Q: What does DFT (LDA) give for Si5Sn (space group Imm2, #44)?
A: The computed bandgap is 0.24 eV.

Measurements on bulk GaP (zinc blende, F-43m) find a band gap of 2.34 eV (10 K).
Task: estimate the DFT-PBEsol result for the zinc-blende gallium phosphide (110) surface (15.6 Å thick).
Answer: computed bandgap 1.04 eV

Task: estimate the DFT-r2SCAN result for the Si4TiW (010) surface (space group Amm2, #38) (8.4 Å thick).
Answer: computed bandgap 0.00 eV

Experiment gives bulk CuInTe2 (chalcopyrite, I-42d) a band gap of 0.95 eV (298 K).
Q: What does DFT-r2SCAN give for a (110)-oriented surface of CuInTe2 (copper indium telluride) (space group I-42d, #122) (4.5 Å thick)?
A: The computed bandgap is 1.21 eV.